Compound, Space group, Theory, Atomic volume [Å3/atom], experiment
MnTl₃F₅, P6₃/mcm, r²SCAN+U, 17.9, -
Al₂Mo, P6₂22, DFT-r2SCAN, 15.2, -
CuKTe, P6₃/mmc, DFT-r2SCAN, 28.6, volume = 28.57 Å³/atom (diffraction)
Ru₃CrSi₃Te, R3, DFT-r2SCAN, 14.7, -